* ordered In0.5Ga0.5P0.5Sb0.5 in P3m1, +2% biaxial strain in the (0001) plane: PET-MAD-S 1.6 (machine-learned potential) lowest zone-center optical phonon frequency (negative if imaginary) 48.33 cm^-1
* PdIn in P3m1: GGA-PBE (remark: doubtful) near-Fermi-level density of states (DOS, window half-width ≈ 0.2 eV) 0.456 states/eV per atom, mean Fermi velocity ⟨v_F⟩ 5.856 10⁵ m/s
* wurtzite indium(III) antimonide, +1% biaxial strain in the (11-20) plane, other dimensions held: revPBE+D3(BJ) E(ε) − E(0) 2.048 meV per atom, mean biaxial stress (tension positive) 0.965 GPa
* platinum silicide (PtSi) in P2_13: GGA-PBEsol mass density 12.54 g/cc, average nearest-neighbor distance 2.452 Å, cell length a 4.907 Å, average Pt-site bond length (13 nearest neighbors) 2.876 Å [experiment: PtSi (MnP type, Pnma): density 12.4 g/cm³]
* Be2RbBO3F2 in R32: PET-OMAD-S (machine-learned potential) volume per atom 13 Å³/atom [experiment: volume 12.53 Å³/atom (293 K, diffraction)]
* ordered Ge0.5Si0.5O2 in Cc: revPBE (remark: doubtful) hole conductivity effective mass (directional harmonic mean) 3.464 m₀
* ordered Mg0.5Zn0.5O in P3m1: r²SCAN calculated E_g 2.3 eV [experiment: Mg0.5Zn0.5O (alloy, P63mc): band gap 4.5 eV (film)]
* TaSbO5 in I4mm: CHGNet 0.3.0 (machine-learned potential) bulk modulus 115 GPa
* Co in I4/mmm: GGA-PBEsol mass density 9.275 g/cc, average nearest-neighbor distance 2.397 Å, cell length a 2.842 Å, cell parameter along the c axis 2.613 Å, average Co-site bond length (10 nearest neighbors) 2.440 Å [experiment: Co (bct (tetragonally distorted bcc), I4/mmm): a = 2.87, c = 2.792 Å (pseudomorphic strained film on Fe(001), up to 15 A thick, quantitative LEED); Co (hexagonal, P63/mmc): density 8.9 g/cm³ (298 K)]
* BiTlSeTe in R3m: GGA-PBEsol cell length a 4.368 Å, cell parameter along the c axis 22.68 Å, mass density 8.240 g/cc, average nearest-neighbor distance 3.057 Å, shortest Se–neighbor distance in the first coordination shell 2.994 Å, maximum distance from Se to its first-shell neighbors 3.140 Å
* Sn2Fe3Mn3 in P4mm: PET-OMat-S (machine-learned potential) elastic modulus C44 96.36 GPa
* AlIn2As3 in Pm, +2.4% uniaxial strain along [100]: r²SCAN volume per atom 27 Å³/atom